DFT results

| Crystal | Symmetry | System | measured | Theory | Remark | Result |
|---|---|---|---|---|---|---|
| rhenium diboride | R3̄m | - | ReB2 (P63/mmc): volume 9.08 Å³/atom (diffraction) | optB86b-vdW | - | volume 9 Å³ per atom |
| Ca₃PdO₄ | Cmce | - | - | r²SCAN+rVV10 | - | magnetic moment 0.0 μB per atom |
| manganese(II) carbodiimide | P6₃/mmc | - | - | r2SCAN | - | formation energy -0.3 eV per atom |
| InGa3Sb4 | P-43m | - | Ga0.75In0.25Sb (alloy, F-43m): band gap 0.5 eV (polycrystal, 300 K, electrical and optical) | r²SCAN+rVV10 | without spin-orbit coupling | calculated band gap 0.2 eV |
| Sr₂HoMoO₆ | P2₁/c | - | - | r²SCAN+U | - | formation energy -3.1 eV per atom |
| ordered Cd₀.₅Zn₀.₅I₂(211) slab | P4̄3n | - | - | r2SCAN | perhaps lowered by a distortion | surface energy 0.1 J/m² |
| SrNbO3 | Imma | - | - | r2SCAN | - | bulk modulus 177 GPa |
| HoCu₃CrTi₃O₁₂ | R3̄ | - | - | r²SCAN+U | 4f moments left out | magnetic moment 0.0 μB per atom |
| MoFe5Al2 | R-3m | - | - | revTPSS | - | density 7.70 g/cm³; states at Fermi level 0.50 per eV per atom |
| LiSrCuSiS₄ | Pc | - | - | r2SCAN | without LO-TO splitting | highest zone-center phonon 540 cm⁻¹ |
| ScHf₅N₅ | C2/m | - | - | r2SCAN | - | phonon-limited resistivity at 300 K along the best direction in r2SCAN 30.04 μΩ cm |
| L12 Fe₃Pt | - | - | ordered moment 2.7 μB (for Fe), saturation moment per atom 2.2 μB (Cu3Au (L1_2) type, ordered, extrapolated to 0 K, magnetization) | r2SCAN | - | largest atomic moment 3.12 μB; magnetisation 2.08 T; size of the spin polarisation at Fermi level 77 %; lead of parallel spins over the best other order 117 meV per magnetic atom |
| ordered BeGe₀.₅Si₀.₅N₂ | I4̄2m | - | - | r2SCAN | - | electronic permittivity by r2SCAN 4.58 |
| Ca₆N₂Te₃ | R3̄c | - | - | DD-r²SCANH with spin-orbit coupling | - | excess of the least direct gap over the band gap by DD-r2SCANH 0.00 eV |
| Nb₂Ge | I4/mcm | - | Nb2Ge (phase not stated): superconducting temperature 1.9 K | isotropic Eliashberg theory in r²SCAN | - | superconducting temperature by isotropic Eliashberg theory 5.3 K |
| LiBi2 | Pnnm | - | - | r2SCAN | - | density 8.27 g/cm³; energy above competing phases 165 meV/atom; cohesive energy 2.16 eV/atom; states at Fermi level 0.41 per eV per atom |
| CsSn₃As₃ | Pnma | - | - | HSE06 | - | formation energy -0.3 eV per atom |
| distrontium cerium oxide(100) slab | Pbca | - | - | r2SCAN | - | surface energy 0.9 J/m² |
| YGe₂ | I4₁/amd | - | - | PBEsol | - | shear modulus 23 GPa; Young's modulus 63 GPa |
| OsTe₃ | Pnnm | - | - | r²SCAN+rVV10 | - | shear modulus 36 GPa; Young's modulus 93 GPa |
| chalcopyrite CuBSe2 | I-42d | - | - | r²SCAN+rVV10 | - | formation energy -0.2 eV per atom |
| NaLuO2 | R-3m | - | - | DD-r²SCANH with spin-orbit coupling | - | excess of the least direct gap over the band gap by DD-r2SCANH 0.00 eV |
| Mo₃AlC₃ | Pm3̄m | - | - | r2SCAN | - | formation energy 0.1 eV per atom |
| Zr₃Si₂(111) slab | P4/mbm | - | - | r2SCAN | - | work function 4.0 eV |
| Ag₃Ge₅P₆ | I4̄3m | temperature: 300 | - | Boltzmann equation in r²SCAN+rVV10 | - | mean width of the phonons, as a share of their frequency, at 300 K by the Boltzmann equation in r2SCAN 5.31 % |
| Ba₄NiO₅ | P4/nmm | - | - | r2SCAN | - | formation energy -2.4 eV per atom |
| BiScCl₆ | P3̄1c | - | - | r2SCAN | - | Young's modulus 11 GPa |
| MgNiO₂ | R3̄m | temperature: 300, mass of: Mg, mass: 58.7 | - | Boltzmann equation in r²SCAN+U, with Mg's mass set to 58.7 | without scattering by spins | lattice thermal conductivity along b at 300 K by the Boltzmann equation in r2SCAN+U, with one element's mass changed 25.22 W/(m K); lattice thermal conductivity along c at 300 K by the Boltzmann equation in r2SCAN+U, with one element's mass changed 26.48 W/(m K) |
| Si₁₆BC₁₄N(112) slab | Pmm2 | - | - | r2SCAN | may be polar | surface energy 3.0 J/m² |
| MnGa₂Ge | P4₂/mnm | - | - | r2SCAN | - | formation energy 0.0 eV per atom |
| ScPt₃B | Cmm2 | - | - | LDA | - | repulsion by spin fluctuations μₛ 0.02 |
| MgNb2Si2 | P4/mbm | (211) surface | - | r2SCAN | - | surface energy 1.9 J/m² |